DFT results

Ba4Zn3F14 (#189), conduction electrons by r²SCAN + SOC → highest power factor over relaxation time (300 K) 3.2 ×10¹⁰ W/(m K² s), highest power factor over relaxation time (600 K) 8.6 ×10¹⁰ W/(m K² s), highest power factor over relaxation time (900 K) 15 ×10¹⁰ W/(m K² s)
ordered Sr0.25Ca0.75CO3 (#155) by r²SCAN → largest electrons' part of the Pockels coefficient 0.74 pm/V
cavoite (CaV3O7) by r²SCAN+U → rms displacement at 298 K (Ca, a) 0.088 Å, rms displacement at 298 K (Ca, b) 0.082 Å, rms displacement at 298 K (Ca, c) 0.093 Å, rms displacement at 298 K (V, a) 0.088 Å, rms displacement at 298 K (V, b) 0.064 Å, rms displacement at 298 K (V, c) 0.067 Å
Cs2Zr(IO3)6 (#148), Zr 3d core level, reference: zirconium, in space group 194 by r²SCAN → binding energy from the valence band top 180.14 eV, binding energy shift 1.34 eV, initial state part of the shift -0.85 eV, screening part of the shift 2.19 eV
MnPtTeO6 (P-31c), at 600 K by r²SCAN+U → frequency below which heat is carried in 100 nm grains (50%) 88 cm-1, frequency below which heat is carried in 100 nm grains (90%) 217 cm-1
HfZrSi2O8 (I-4m2) by r²SCAN (remark: without LO-TO splitting) → top optical phonon 1018 cm-1; vs experiment: HfZrSi2O8 (alloy, I41/amd): highest zone-centre phonon 1014 cm⁻¹ (Raman spectroscopy)
AgMg2GaTe4 (#121), Te 3d core level, reference: NiTe2, in space group 164 by r²SCAN → binding energy from the valence band top 572.07 eV, binding energy shift -0.55 eV, initial state part of the shift -1.66 eV, screening part of the shift 1.11 eV
AsPO4 (Pnma) by r²SCAN and r²SCAN+rVV10 → static permittivity 8.5
Ba2CaCuFe2F14 (#15) by r²SCAN+U and HSE06 → highest polar longitudinal frequency 589 cm-1
YSiF7 (P21) by HSE → electronic permittivity 2.06, refractive index 1.43, birefringence 0.010, reflectance below the gap 0.032, electronic polarisability 6.91 Å³ per formula unit
SrHfF6 (#14) by r²SCAN → mean on site force constant (Sr) 124 N/m, mean on site force constant (Hf) 505 N/m, mean on site force constant (F) 125 N/m
CaPtAs (#109) by r²SCAN → highest mode slope 5.0 cm-1/GPa, highest mode Gruneisen parameter 1.83, least Gruneisen parameter of modes from 50 cm-1 -0.5, bulk modulus 90 GPa
BiSb3Te6 (#8), temperature: 300 K by r²SCAN+rVV10 → lattice thermal conductivity (a) 0.54 W/(m K), lattice thermal conductivity (b) 1.6 W/(m K), lattice thermal conductivity (c) 1.6 W/(m K); vs experiment: Bi0.5Sb1.5Te3 (alloy, R-3m): thermal conductivity 0.7 W/(m K) (single crystal, in the basal plane, 298 K, lattice part, p-type), thermal conductivity 0.9 W/(m K) (along c, 298 K)
BiMgO2F (#99) by r²SCAN → largest Pockels coefficient 3.43 pm/V, largest n3r 18.7 pm/V, largest n3r over the permittivity along the field 3.79 pm/V
Mg4B2S6O25 (#147) by r²SCAN → highest phonon frequency 1478 cm-1, highest longitudinal phonon frequency at gamma 1476 cm-1, mean phonon frequency 560 cm-1, Debye temperature of the mean phonon frequency 1075 K, widest phonon gap 134 cm-1, zero point energy 104.2 meV/atom
K2Co3V2O8(OH)2 (#12) by r²SCAN+U → rms displacement at 298 K (V, a) 0.080 Å, rms displacement at 298 K (V, b) 0.078 Å, rms displacement at 298 K (V, c) 0.073 Å, rms displacement at 298 K (O, a) 0.099 Å, rms displacement at 298 K (O, b) 0.102 Å, rms displacement at 298 K (O, c) 0.092 Å
AsTe (P-3m1) by r²SCAN+rVV10 (remark: has imaginary modes; without LO-TO splitting) → top optical phonon 229 cm-1
Sr3ZnPtO6 (#167), temperature: 300 K by r²SCAN → median free path (heat carriers) 10 nm, median speed (heat carriers) 2.8 km/s, median lifetime (heat carriers) 3.4 ps
NdFe3(BO3)4 (R32) by r²SCAN+U and HSE06 → electronic permittivity 3.87, refractive index 1.97, birefringence 0.085, reflectance below the gap 0.106, electronic polarisability 23.8 Å³ per formula unit, highest polar longitudinal frequency 1427 cm-1
CaAg4Zn2 (#139) by r²SCAN → superconducting gap 0.020 meV, London penetration depth 38 nm, coherence length 6400 nm, Sommerfeld coefficient with phonon enhancement 8.6 mJ/(K² mol of formula units), states of both spins at Fermi level 0.37 per eV per atom, plasma energy 6.1 eV
ZnMn2GaO6 (#1), temperature: 600 K by r²SCAN+U → lattice thermal conductivity (a) 4.5 W/(m K), lattice thermal conductivity (b) 4.6 W/(m K), lattice thermal conductivity (c) 4.2 W/(m K)
IrTaO4 (I41md), at 300 K by r²SCAN → cubic forces at classical thermal displacements percent of harmonic 14, four phonon percent of heat carrying phonons scattering 5, tunnelling percent of conductivity 3
BiGa2S4 (#126), temperature: 300 K by r²SCAN → median free path (heat carriers) 59 nm, median speed (heat carriers) 2.0 km/s, median lifetime (heat carriers) 30 ps
LaCrO4 (lanthanum chromate(V)) (#14) by r²SCAN+U and HSE06 → highest polar longitudinal frequency 940 cm-1
WN2 (tungsten dinitride) (#227) by r²SCAN → vibrational free energy (50 K) 74 meV/atom, vibrational free energy (100 K) 71 meV/atom, vibrational free energy (200 K) 59 meV/atom, vibrational free energy (298 K) 40 meV/atom, vibrational free energy (600 K) -54 meV/atom, vibrational free energy (1000 K) -232 meV/atom
Li2ZnGeO4 (Pmn21), at 300 K by r²SCAN → frequency below which heat is carried (50%) 69 cm-1, frequency below which heat is carried (90%) 165 cm-1
Sr3ScRhO6 (#167) by r²SCAN → strongest Raman line 549 cm-1, strongest Raman line percent of area 21, strongest Raman line efficiency 81 ×10⁻⁹ per cm per sr, total Raman efficiency 380 ×10⁻⁹ per cm per sr, mean electronic permittivity 4.50
hexagonal GeSb2Te4 (R-3m) by r²SCAN+rVV10 → mean linear thermal expansion at 300 K 21.0 ppm/K, mean Gruneisen parameter at 300 K 1.53, thermal pressure at 300 K 2.0 MPa/K, zero point swelling 0.33 % of volume, volume at 300 K 31.56 Å³/atom, density at 300 K 6.21 g/cm³; vs experiment: density 6.467 g/cm³ (stable, layered, calculated from lattice parameters); GeSb2Te4 (alloy, 21-layer polytype, R-3m): linear thermal expansion coefficient 16.7 10⁻⁶/K (295 K, synchrotron powder X-ray diffraction)
Zn2GeS4 (#121), conduction electrons by r²SCAN + SOC → Seebeck coefficient at 600 K (doping 1e+18 per cm³) -615 μV/K, Seebeck coefficient at 600 K (doping 1e+19 per cm³) -421 μV/K, Seebeck coefficient at 600 K (doping 1e+20 per cm³) -248 μV/K, Seebeck coefficient at 600 K (doping 1e+21 per cm³) -114 μV/K
MnScO3 (#14) by r²SCAN+U → nearest neighbours (Mn–O) 1.89 Å, nearest neighbours (Sc–O) 2.05 Å
CuGaCOCl4 (#2), holes by r²SCAN + SOC (remark: The holes are so heavy that they may hop rather than move in bands, which the calculation assumes) → Seebeck coefficient at 900 K (doping 1e+18 per cm³) 832 μV/K, Seebeck coefficient at 900 K (doping 1e+19 per cm³) 634 μV/K, Seebeck coefficient at 900 K (doping 1e+20 per cm³) 435 μV/K, Seebeck coefficient at 900 K (doping 1e+21 per cm³) 236 μV/K
TiRuGe (#46), holes by r²SCAN + SOC (remark: The undoped crystal's own electrons and holes change the coefficient by 10 μV/K or more up to 10²¹ per cm³ at 300 K, up to 10²¹ at 600 K and up to 10²¹ at 900 K, and the second set's often at heavier doping and lower temperature too. Those values, of which some even have their sign reversed, hang on the overlap, and on giving electrons and holes the same relaxation time. HSE06 gives these bands no gap) → Seebeck coefficient at 900 K (doping 1e+18 per cm³) -9 μV/K, Seebeck coefficient at 900 K (doping 1e+19 per cm³) -9 μV/K, Seebeck coefficient at 900 K (doping 1e+20 per cm³) -8 μV/K, Seebeck coefficient at 900 K (doping 1e+21 per cm³) -8 μV/K